DFT results

r²SCAN predicts that La8BiP6S in Fm-3m has an average volume per atom of 28.6 Å³/atom.
r²SCAN predicts that Sm3O3(PO4) in C2/m has an average volume per atom of 14.7 Å³/atom.
r²SCAN predicts that Sc2Zr6TiC9 in P-31m has an average volume per atom of 12.7 Å³/atom.
r²SCAN+rVV10 predicts that Ba8Pb3Bi4PtO24 in R-3 has an average volume per atom of 15.7 Å³/atom.
r²SCAN predicts that CdIn2GeN4 in Pnma has an average volume per atom of 14.6 Å³/atom.
r²SCAN gives AuInSnTe4 in I-4 an average volume per atom of 34.6 Å³/atom.
r²SCAN gives K2Ta2O5 (potassium tantalum oxide) in P4_2/mmc an average volume per atom of 14.1 Å³/atom.
r²SCAN predicts that ScZr2 in Cmcm has an average volume per atom of 23.7 Å³/atom.
GGA-PBEsol predicts that RhPtAl2 in Fm-3m has an average volume per atom of 13.7 Å³/atom.
r²SCAN predicts that CaNb4O8 in Cm has an average volume per atom of 12.3 Å³/atom.
r²SCAN gives Hf6Co2O (hafnium cobalt oxide) in C2/m an average volume per atom of 17.2 Å³/atom.
revTPSS gives ordered Hf0.5Zr0.5Au3 in Pmm2 an average volume per atom of 17.7 Å³/atom.
In experiments on Pb3Sb8S15 (C2/c), the volume is 25.57 Å³/atom (diffraction). r²SCAN+rVV10 predicts that Pb3Sb8S15 in C2/c has an average volume per atom of 25.9 Å³/atom.
r²SCAN gives SrCaAl2Nb2O10 in Pc an average volume per atom of 13.0 Å³/atom.
r²SCAN predicts that CaHfH4 in I41/amd has an average volume per atom of 10.2 Å³/atom.
optB86b-vdW gives CsK8Br in R3m an average volume per atom of 66.4 Å³/atom.
When Pd5B2 (C2/c) is measured, the volume is 12.26 Å³/atom (diffraction). r²SCAN gives Pd5B2 in C2/c an average volume per atom of 12.4 Å³/atom.
r²SCAN predicts that KW2SbO8 in P1 has an average volume per atom of 15.6 Å³/atom.
r²SCAN gives CsScSe2 (cesium scandium selenide) in R-3m an average volume per atom of 29.3 Å³/atom.
r²SCAN gives the Fe-Co-Rh compound Fe2CoRh in Fm-3m an average volume per atom of 12.5 Å³/atom.
r²SCAN gives ordered Mg0.5Zn0.5Sb in Pca2_1 an average volume per atom of 26.4 Å³/atom.
Measurements on SiS2 (I-42d) find a volume of 21.34 Å³/atom (diffraction). r²SCAN+rVV10 predicts that CdI2-type silicon(IV) sulfide has an average volume per atom of 18.3 Å³/atom.
r²SCAN predicts that the Ta-Mo-Fe compound Ta2MoFe in Fm-3m has an average volume per atom of 15.4 Å³/atom.
r²SCAN predicts that the Pa-Ni-In compound Pa5Ni4In in P4/m has an average volume per atom of 19.3 Å³/atom.